First-principles data

At the SevenNet-l3i5 (machine-learned potential) level, Rb₂WCl₆ (space group Fm3̄m, no. 225) shows an isotropic aggregate VP of 2.131 km s⁻¹, a vt (polycrystal) of 1.033 km s⁻¹ and a θD^el of 111.0 K.

At the MACE-MPA-0 (machine-learned potential) level, YPdZnAl (space group F4̄3m, no. 216) shows an isotropic aggregate VP of 3.969 km s⁻¹, a vt (polycrystal) of 1.082 km s⁻¹ and a θD^el of 139.2 K.

According to PET-OMAD-S (machine-learned potential), B1 zirconium(III) nitride has an isotropic aggregate VP of 7.532 km s⁻¹, a vt (polycrystal) of 4.266 km s⁻¹ and a θD^el of 620.9 K. In experiments on it, the Debye temperature is 515 K (calorimetric, heat capacity).

At the rigid-ion Morse (force field) level, Ni₄TiSiO₈ (space group F4̄3m, no. 216) shows an isotropic aggregate VP of 7.579 km s⁻¹, a vt (polycrystal) of 4.129 km s⁻¹ and a θD^el of 635.2 K.

According to PET-MAD-S 1.6 (machine-learned potential), B2 AlRu (space group Pm-3m) has an isotropic aggregate VP of 6.546 km s⁻¹, a vt (polycrystal) of 3.666 km s⁻¹ and a θD^el of 513.5 K.

At the PBEsol level, GaAl₂AsSb₂ (space group Cm, no. 8) shows an isotropic aggregate VP of 4.723 km s⁻¹, a vt (polycrystal) of 2.675 km s⁻¹ and a θD^el of 296.1 K.

According to MACE-MPA-0 (machine-learned potential), B2 MgLa (space group Pm-3m) has an isotropic aggregate VP of 3.976 km s⁻¹, a vt (polycrystal) of 2.289 km s⁻¹ and a θD^el of 240.5 K.

At the AM05 level, rocksalt stannous sulfide shows an isotropic aggregate VP of 4.460 km s⁻¹, a vt (polycrystal) of 2.522 km s⁻¹ and a θD^el of 290.7 K. In the lab, SnS (Pnma) shows a longitudinal speed of sound of 3715 m/s (ultrasonic pulse echo) and a transverse speed of sound of 1701 m/s (ultrasonic pulse echo). In the lab, SnS (orthorhombic, Pnma) shows a Debye temperature of 270 K (80 K).

At the PET-MAD-S 1.6 (machine-learned potential) level, NbC (columbium carbide) (space group Fm3̄m, no. 225) (lattice parameters set to HfC values) shows an isotropic aggregate VP of 7.779 km s⁻¹, a vt (polycrystal) of 4.462 km s⁻¹ and a θD^el of 635.8 K. Experiment gives unstrained NbC (Fm-3m) a Debye temperature of 761 K (calorimetric, per gram-atom of alloy, low-temperature heat capacity).

At the rigid-ion Morse (force field) level, MgNiCr₄O₈ (space group F4̄3m, no. 216) shows an isotropic aggregate VP of 7.787 km s⁻¹, a vt (polycrystal) of 3.942 km s⁻¹ and a θD^el of 600.4 K.

According to PET-OMAD-S (machine-learned potential), cubic rhenium(VI) oxide (space group Pm3̄m, no. 221) has an isotropic aggregate VP of 7.575 km s⁻¹, a vt (polycrystal) of 4.242 km s⁻¹ and a θD^el of 595.3 K. Experimentally, ReO3 (Pm-3m) has a Debye temperature of 460 K (ReO3 type, calorimetric, from low-temperature specific heat).

According to MACE-MPA-0 (machine-learned potential), cubic BaTiO3 (space group Pm-3m) (at 4 GPa) has an isotropic aggregate VP of 7.516 km s⁻¹, a vt (polycrystal) of 4.329 km s⁻¹ and a θD^el of 611.5 K. As measured, BaTiO3 (P4mm) at ambient pressure has a longitudinal speed of sound of 5.47 km/s (ceramic, poled, along poling axis) and a transverse speed of sound of 3160 m/s (298 K, poled ceramic, constant D (piezoelectrically stiffened)).

According to CHGNet 0.3.0 (machine-learned potential), LaPb3 (space group Pm-3m) has an isotropic aggregate VP of 2.407 km s⁻¹, a vt (polycrystal) of 1.032 km s⁻¹ and a θD^el of 110.6 K.

According to r²SCAN, A15 trimolybdenum silicide (space group Pm3̄n, no. 223) has an isotropic aggregate VP of 7.092 km s⁻¹, a vt (polycrystal) of 3.957 km s⁻¹ and a θD^el of 537.0 K. In the lab, it shows a Debye temperature of 560 K (polycrystal, calorimetric, low-temperature specific heat).

At the PBE level, CrTiN₂ (space group P4/mmm, no. 123) (lattice parameters set to CrZrN₂ values) shows an isotropic aggregate VP of 7.139 km s⁻¹, a vt (polycrystal) of 4.528 km s⁻¹ and a θD^el of 668.8 K.

At the MACE-MPA-0+D3(BJ) (machine-learned potential) level, B1 barium monoselenide shows an isotropic aggregate VP of 3.914 km s⁻¹, a vt (polycrystal) of 2.224 km s⁻¹ and a θD^el of 223.0 K.

According to PBE, CsCl-type RuSi (space group Pm-3m) has an isotropic aggregate VP of 6.798 km s⁻¹, a vt (polycrystal) of 3.496 km s⁻¹ and a θD^el of 500.1 K.

According to MACE-MPA-0 (machine-learned potential), CePdSn (space group F4̄3m, no. 216) has an isotropic aggregate VP of 3.899 km s⁻¹, a vt (polycrystal) of 2.015 km s⁻¹ and a θD^el of 227.1 K.

According to CHGNet 0.3.0 (machine-learned potential), L12 Pt₃Pb (space group Pm3̄m, no. 221) has an isotropic aggregate VP of 3.349 km s⁻¹, a vt (polycrystal) of 1.063 km s⁻¹ and a θD^el of 138.5 K.

At the PET-OMAD-S (machine-learned potential) level, Au₃Al (space group Pm3̄m, no. 221) shows an isotropic aggregate VP of 3.176 km s⁻¹, a vt (polycrystal) of 0.792 km s⁻¹ and a θD^el of 105.8 K.

According to PBEsol, InAl₅As₆ (space group Pmm2, no. 25) has an isotropic aggregate VP of 5.387 km s⁻¹, a vt (polycrystal) of 3.011 km s⁻¹ and a θD^el of 347.8 K.

At the CHGNet 0.3.0 (machine-learned potential) level, fluorite-type AuGa₂ shows an isotropic aggregate VP of 2.850 km s⁻¹, a vt (polycrystal) of 0.640 km s⁻¹ and a θD^el of 80.20 K. In experiments on AuGa2 (Fm-3m), the Debye temperature is 192 K (CaF2 type, calorimetric, from 1.4-4.2 K heat capacity, low-temperature calorimetry).

At the MACE-MPA-0 (machine-learned potential) level, NaAg₂ (space group Fd3̄m, no. 227) shows an isotropic aggregate VP of 3.330 km s⁻¹, a vt (polycrystal) of 1.824 km s⁻¹ and a θD^el of 216.1 K. When it is measured, the Debye temperature is 233 K (polycrystal, calorimetric, low-temperature heat capacity).

At the PET-MAD-S 1.6 (machine-learned potential) level, perovskite strontium molybdenum trioxide (space group Pm3̄m, no. 221) shows an isotropic aggregate VP of 6.697 km s⁻¹, a vt (polycrystal) of 3.545 km s⁻¹ and a θD^el of 508.1 K. Experimentally, it has a Debye temperature of 510 K (polycrystal, 89% dense, from elastic constants, ultrasonic pulse-echo sound speeds).

According to r²SCAN, TaNi (space group Pm-3m) (on the lattice of TaRu) (remark: doubtful) has an isotropic aggregate VP of 3.786 km s⁻¹, a vt (polycrystal) of 1.460 km s⁻¹ and a θD^el of 196.6 K.

At the CHGNet 0.3.0 (machine-learned potential) level, B2 AlNi (space group Pm-3m) (on the lattice of AlCu) shows an isotropic aggregate VP of 4.921 km s⁻¹, a vt (polycrystal) of 2.215 km s⁻¹ and a θD^el of 313.6 K.

According to EAM (force field), Pd (palladium) (space group Fm3̄m, no. 225) has an isotropic aggregate VP of 4.659 km s⁻¹, a vt (polycrystal) of 2.028 km s⁻¹ and a θD^el of 278.3 K. Measurements on it find a longitudinal speed of sound of 4.54 km/s (fcc, 293 K), a transverse speed of sound of 1900 m/s (fcc) and a Debye temperature of 271 K (calorimetric, limit T to 0 K).

According to optB88-vdW, hcp metallic silver has an isotropic aggregate VP of 3.599 km s⁻¹, a vt (polycrystal) of 1.644 km s⁻¹ and a θD^el of 211.1 K. Measurements on Ag (fcc) find a longitudinal speed of sound of 3.65 km/s (mode not stated in source). Measurements on Ag (fcc, Fm-3m) find a transverse speed of sound of 1690 m/s and a Debye temperature of 225 K.

According to PBEsol, antiperovskite Sc₃BIn (remark: doubtful: differences from other cells or methods may come from unequal k-meshes, smearings or other settings) has an isotropic aggregate VP of 6.076 km s⁻¹, a vt (polycrystal) of 3.653 km s⁻¹ and a θD^el of 444.1 K.

According to PET-OMat-S (machine-learned potential), rocksalt barium monotelluride has an isotropic aggregate VP of 3.163 km s⁻¹, a vt (polycrystal) of 1.801 km s⁻¹ and a θD^el of 168.1 K.

According to MACE-MPA-0 (machine-learned potential), Pb₃SnO (space group Pm3̄m, no. 221) has an isotropic aggregate VP of 3.012 km s⁻¹, a vt (polycrystal) of 1.341 km s⁻¹ and a θD^el of 151.9 K.

At the MACE-MPA-0 (machine-learned potential) level, GeHfO4 (space group F-43m) shows an isotropic aggregate VP of 5.823 km s⁻¹, a vt (polycrystal) of 2.235 km s⁻¹ and a θD^el of 256.2 K.